hcp Al (P63/mmc) / optB88-vdW (remark: without LO-TO splitting) / highest-frequency Γ mode without LO–TO splitting: 257 cm^-1
PdLiSi2 (Cmcm) / PET-OMat-S (machine-learned potential) / formation energy from the elements: -0.32 eV per atom
ordered AlP0.5As0.5 (P-4m2) / GGA-PBEsol / softest optical mode frequency at q = 0 (negative if unstable): 114.0 cm^-1 / mean high-frequency relative permittivity: 8.912 / mean long-wavelength refractive index: 2.985
ordered Hf0.25Zr0.75O2 (Amm2), (001)-plane biaxial strain: -1.5% / GGA-PBEsol / lattice constant a: 3.525 Å / lattice parameter b: 7.047 Å / unit-cell edge length c: 10.40 Å / crystallographic density Dx: 7.457 g/cm³ / avg. NN distance rNN: 2.056 Å / min. O–1NN distance: 2.046 Å
VTiO4 (P21/c) / PBE+U / lattice constant a: 7.465 Å / lattice parameter b: 4.718 Å / unit-cell edge length c: 9.762 Å / angle between the a and c axes of the conventional cell: 129.0 degrees
Cd3Zn2O5 (R-3m), +1% uniaxial strain along [0001] / PET-MAD-S 1.6 (machine-learned potential) / atomic volume: 11.7 A^3/atom
BST 50/50 (BaSrTi2O6) (R3m), (0001)-plane biaxial strain: -2.4%, cell clamped out of plane / optB88-vdW / effective mass of electrons: 0.77 mₑ
rock-salt CsF (Fm-3m), +2% biaxial strain in the (001) plane / GGA-PBEsol / atomic volume: 27.0 A^3/atom; vs experimental value: unstrained CsF (Fm-3m): volume = 27.11 Å³/atom (diffraction)
HgCd4Mg2Se7 (R3m) / GGA-PBEsol / formation energy from the elements: -0.69 eV per atom
InBiN2 (P4/mmm) / GGA-PBE (remark: without LO-TO splitting) / highest-frequency Γ mode without LO–TO splitting: 267 cm^-1
Cr3Mo (Cmmm), +3% axial strain along [010] at fixed cross-section / GGA-PBE / calculated E_gap: 0.00 eV
Nb3Zr2C2N3 (R3m), at p = 6 GPa / TPSS / DOS near EF (about ±0.2 eV): 0.332 states/eV per atom
SrFI (P63/mmc) / GGA-PBE / softest optical mode frequency at q = 0 (negative if unstable): 48.58 cm^-1
MgZn2O3 (P3m1), +1.5% biaxial strain in the (0001) plane / rigid-ion Morse (force field) / strain-induced change in total energy: 3.924 meV/atom / mean biaxial stress (tension positive): 3.498 GPa
SnGeS2Se2 (Pm), under uniaxial strain of +2.4% in the [001] direction / LDA / strain-induced change in total energy: 4.397 meV/atom / uniaxial tensile stress (negative in compression): 2.689 GPa
Ti4CaSrBa2O12 (I4/mmm), (110)-plane biaxial strain: -1% / LDA / mean biaxial stress (tension positive): -4.065 GPa
α-ruthenium tetraphosphide (P21/c) / r²SCAN / atomic volume: 15.4 A^3/atom; vs experimental value: RuP4 (P-1): volume = 15.44 Å³/atom (diffraction)
ordered Mg0.375Cd0.625Te (Pm) / GGA-PBE / atomic volume: 35.6 A^3/atom
cubic K2SnBr6 (Fm-3m) / r²SCAN / effective mass of electrons: 0.34 mₑ
rock-salt lead monosulfide (Fm-3m), at p = 4 GPa / GGA-PBEsol / bulk modulus B0: 77 GPa; vs experimental value: PbS (galena, Fm-3m) at ambient pressure: bulk modulus = 62.2 GPa (single crystal, 298 K, from single-crystal elastic constants)
HfVSe4 (Cmmm) / HSE / net magnetization: 0.21 μB per atom
MoW4Nb3 (Cmm2) / PET-OMat-S (machine-learned potential) (remark: without LO-TO splitting) / highest-frequency Γ mode without LO–TO splitting: 232 cm^-1
molybdic anhydride-II, +1.6% axial strain along [010] at fixed cross-section / rVV10 / strain-induced change in total energy: 2.515 meV/atom / uniaxial tensile stress (negative in compression): 3.920 GPa
GaIn2Sb2As (P3m1) / GGA-PBEsol / calculated E_gap: 0.00 eV
Ga5InP3Sb3 (Cm) / PET-OMat-S (machine-learned potential) / polycrystalline shear modulus in the Voigt-Reuss-Hill approximation: 32.50 GPa / Hill-averaged Young's modulus: 80.99 GPa / Voigt-Reuss-Hill Poisson ratio ν_VRH: 0.246 / empirically predicted hardness HV: 4.908 GPa / polycrystalline longitudinal elastic wave velocity vl: 4.446 km s⁻¹ / aggregate shear-wave velocity VS: 2.581 km s⁻¹
NiCoPd2O4 (P2/m), under uniaxial strain of -3% in the [001] direction / GGA-PBEsol / lattice constant a: 4.937 Å / lattice parameter b: 2.857 Å / unit-cell edge length c: 5.940 Å / crystallographic density Dx: 8.031 g/cm³ / avg. NN distance rNN: 1.902 Å / min. Pd–1NN distance: 1.951 Å
barium calcium tantalate (Ba3CaTa2O9) (P63/mmc) / r²SCAN / formation energy from the elements: -3.34 eV per atom
In2ClI (Amm2), -1.5% uniaxial strain along [010] / HSE06@PBE / calculated E_gap: 1.47 eV
ordered Hf0.5Zr0.5O2 (Cmmm) / GW (G0W0@PBE) / calculated E_gap: 5.26 eV
Al8Se5S3 (Pm) / PBE+D3(BJ) / directionally averaged hole effective mass (harmonic mean): 0.487 mₑ
HgGa2S4 (Ama2), +1.2% biaxial strain in the (001) plane / GGA-PBE / calculated E_gap: 0.65 eV; vs experimental value: unstrained HgGa2S4 (I-4): band gap = 2.84 eV (single crystal, photoelectric measurements)
PtHg2 (P4/mmm), +3% uniaxial strain along [110] / GGA-PBEsol / DOS near EF (about ±0.2 eV): 0.331 states/eV per atom / strain-induced change in total energy: 1.783 meV/atom / uniaxial tensile stress (negative in compression): 0.893 GPa